Calculated properties

YPd2Cu3 (space group Imm2)
functional: r2SCAN
volume: 16 Å³ per atom

AuHg8 (space group R-3m)
functional: r2SCAN
volume: 25 Å³ per atom

RbMn2Sb2 (space group I4/mmm)
functional: r2SCAN
volume: 29 Å³ per atom

KSrP (space group P63/mmc)
functional: r2SCAN
volume: 29 Å³ per atom

VMoNF5 (space group P4cc)
functional: r2SCAN+rVV10
volume: 14 Å³ per atom

Zr2Ti2SbAs (space group I4mm)
functional: r2SCAN
volume: 19 Å³ per atom

LaCrIrO6 (space group P312)
functional: r2SCAN
volume: 13 Å³ per atom

LiSrAlSb2 (space group P2/m)
functional: PBE
volume: 28 Å³ per atom

double perovskite Cs2BiCuBr6, ISPIN = 1
functional: r2SCAN
volume: 34 Å³ per atom

AgPd2Br5 (space group C2/c)
functional: r2SCAN+rVV10
volume: 26 Å³ per atom

NbNiB (space group Pnma)
functional: r2SCAN
volume: 11 Å³ per atom
expt.: NbNiB (Cmcm): volume 11.41 Å³/atom (diffraction)

Pb3(PF6)F5 (space group P1)
functional: r2SCAN+rVV10
volume: 14 Å³ per atom

scheelite-type potassium pertechnetate (space group I41/a)
functional: PBE
volume: 18 Å³ per atom
expt.: volume 16.99 Å³/atom (diffraction)

Rb3CrCl5 (space group C2/c)
functional: r2SCAN+U
volume: 30 Å³ per atom

Ba3In2Sn2 (space group P42/mnm)
functional: r2SCAN
volume: 39 Å³ per atom

MgCoO3 (space group R-3)
functional: r2SCAN
volume: 9 Å³ per atom

Al2Se3 (aluminium selenide) (space group P61)
functional: HSEsol
volume: 25 Å³ per atom
expt.: Al2Se3 (Cc): volume 24.63 Å³/atom (diffraction)

HfCuSi2 (space group P4/nmm)
functional: PBE
volume: 15 Å³ per atom

SrAu4In4 (space group P4/nbm)
functional: r2SCAN
volume: 25 Å³ per atom

Na2Mg3C6Cl8 (space group P-3m1)
functional: r2SCAN+rVV10
volume: 19 Å³ per atom

Sr3Al2As4 (space group C2/c)
functional: r2SCAN+rVV10
volume: 27 Å³ per atom

PaRuAs2 (space group P4/nmm)
functional: r2SCAN
volume: 19 Å³ per atom

LiSmS2 (space group R-3m)
functional: vdW-DF-cx
volume: 21 Å³ per atom

Tl2WO4 (thallium(I) tungstate) (space group C2)
functional: PBE
volume: 22 Å³ per atom

PtB3 (space group I4/mmm)
functional: PBE
volume: 10 Å³ per atom

La2HgThO6 (space group R-3m)
functional: HSE06
volume: 17 Å³ per atom

NaB(OH)4 (sodium tetrahydroxyborate) (space group P212121)
functional: r2SCAN+rVV10
volume: 8 Å³ per atom
expt.: NaB(OH)4 (P21/c): volume 8.88 Å³/atom (diffraction)

TmAgF4 (space group P4/nbm)
functional: r2SCAN
volume: 14 Å³ per atom

Zn2TiSe4 (space group I-42m)
functional: HSE06+D3
volume: 24 Å³ per atom

Ta3Rh5B2 (space group P4/mbm)
functional: PBE
volume: 14 Å³ per atom

CeNiAl (space group P-62m)
functional: r2SCAN
volume: 18 Å³ per atom

Mg3ZnSe4 (space group Cm)
functional: HSEsol
volume: 25 Å³ per atom